Calculated properties

According to scalar-relativistic r2SCAN, an isolated pair of neutral Sb and Pt atoms (lowest electronic state found, relative to the separate atoms) (remark: not checked against measurements; lacks spin-orbit coupling, which matters here) has an interaction energy ΔE_int at 1.2 Å of 132.7 eV, an interaction energy ΔE_int at 1.3 Å of 84.48 eV, an interaction energy ΔE_int at 1.4 Å of 53.41 eV, an interaction energy ΔE_int at 1.5 Å of 32.52 eV, an interaction energy ΔE_int at 1.6 Å of 18.94 eV and an interaction energy ΔE_int at 1.8 Å of 4.485 eV.
According to transition-state theory on CCSD(T)//PBE0-D3(BJ), the gas-phase reaction HfEt4 → HfHEt3 + C2H4 (remark: not checked against measurements; the saddle lies below the separated products) has a log10 of the high-pressure-limit rate constant in s⁻¹ at 200 °C of -0.6, a log10 of the high-pressure-limit rate constant in s⁻¹ at 300 °C of 1.7 and a log10 of the high-pressure-limit rate constant in s⁻¹ at 400 °C of 3.3.
At the HSE06-D3(BJ)//r2SCAN+rVV10 level, the reaction Ru(chd)(CO)3 → Ru(chd)(CO)2* + CO (Ru(chd)(CO)3 = tricarbonyl(1,3-cyclohexadiene)ruthenium) at a full inhibitor layer of acetic acid (bound by AcOH + OH* → C2H3O2* + H2O; 0.7 per nm²) on SiOCH, modeled as methylated amorphous SiO₂ with 2.8 Si-CH₃ and 1.4 OH per nm² (supercell area of 1.45 nm²) (remark: not checked against measurements; one patch of a glass that a learned potential made; the slab may have a lower form) shows a reaction energy before product desorption, relative to the separated reactants of 0.62 eV and a ΔE_rxn (separated reactants → separated products) of 0.88 eV.
At the transition-state theory on rev-vdW-DF2 on r2SCAN+rVV10 geometries level, one H2 molecule in amorphous HfO2 (remark: not checked against measurements; a learned potential made the glass; for the intact gas, which may also react with the glass; uncertain by an order of magnitude or more; a real film may be far more permeable; in some cells the gas reacts beyond the saddle, or a lower path may be missing) shows a 5-cell median of log₁₀ permeability at 25 °C in the dilute limit, with permeability in mol·m/(m²·s·Pa) of -50.5, a 5-cell median of log₁₀ permeability at 200 °C in the dilute limit, with permeability in mol·m/(m²·s·Pa) of -37.0 and a 5-cell median of log₁₀ permeability at 400 °C in the dilute limit, with permeability in mol·m/(m²·s·Pa) of -30.1.
According to r2SCAN+rVV10, an unsupported 5-cation-layer (111) slab cleaved from ferroelectric o-Hf₀.₅Zr₀.₅O₂ (Pca21) (polar axis c, Hf and Zr in alternate planes, in-plane lattice relaxed, with areas as cut, with 1 × (OH⁻ added on the positive face and H⁺ added on the negative face) per 45 Å² cell) (remark: not checked against measurements) has an interplanar spacing of cation planes 1 and 2, indexed from the surface the polarization points toward of 2.996 angstrom, an interplanar spacing of cation planes 2 and 3, indexed from the surface the polarization points toward of 2.978 angstrom, an interplanar spacing of cation planes 3 and 4, indexed from the surface the polarization points toward of 2.991 angstrom and an interplanar spacing of cation planes 4 and 5, indexed from the surface the polarization points toward of 2.977 angstrom.
At the DD-RSH-CAM level, Li substituting for Si in zinc-blende Ge₀.₅Si₀.₅ shows a closest lithium–germanium distance, charge state -2 of 2.31 angstrom and a Δr(Li) from the lattice site, q = -2 of 0.26 angstrom.
At the RPBE//rev-vdW-DF2 level, CH₃NCH₂CHN(CH₂)CH₃ adsorbed on NiSi(111) exposing both Ni and Si atoms (remark: the same calculation in rev-vdW-DF2 missed its lab check) shows a ΔE_form with CH₄, NH₃ and H₂ gases as the energy reference of 6.28 eV.
At the RPBE on r2SCAN+rVV10 geometries level, single Bi adatom on a free-standing pristine 1H-MoTe₂ monolayer (remark: not checked against measurements; assumes that the spin changes freely) shows a barrier to cross the sheet from its landing position of 1.50 eV.
According to r2SCAN-D4//ωB97X-D3(BJ), gaseous B(CO) (name: carbonylboron) (remark: not checked against measurements) has an IP_vert of 10.03 eV, an adiabatic ionization energy of 9.61 eV, a vertical electron affinity (VEA) of 1.33 eV, an adiabatic electron affinity (AEA) of 1.48 eV and an anion vertical electron detachment energy (VEDE) of 1.53 eV.
At the PBEsol on rescaled r2SCAN geometries (VASP) level, substitutional S on the P sublattice at an anti-phase boundary on (110) in GaP (space group F4̄3m, no. 216) (after in-plane rigid-body translation from the ideal configuration, in the +1 charge state) (remark: not checked against measurements) shows a segregation energy at the site closest to the fault plane (negative = bound) of 0.519 eV and a segregation energy at the lowest-energy site near the fault (negative = bound) of -0.059 eV.
According to DFT-r2SCAN, Y2Ni3Si5 (space group Ibam) (axes c < a < b) has a unit-cell parameter a of 9.553 angstrom, a lattice parameter b of 11.058 angstrom and a c-axis length of 5.634 angstrom. Experiment gives it a = 9.565, b = 11.128, c = 5.645 Å (X-ray diffraction, on the paper's own axes).
According to rev-vdW-DF2, PH3 adsorbed on TiN(111), with a full layer of O in the places of the next N (coverage 1.08 per nm², intact) (remark: not checked against measurements; an idealized termination) has an adsorption energy (negative if bound) of -0.18 eV.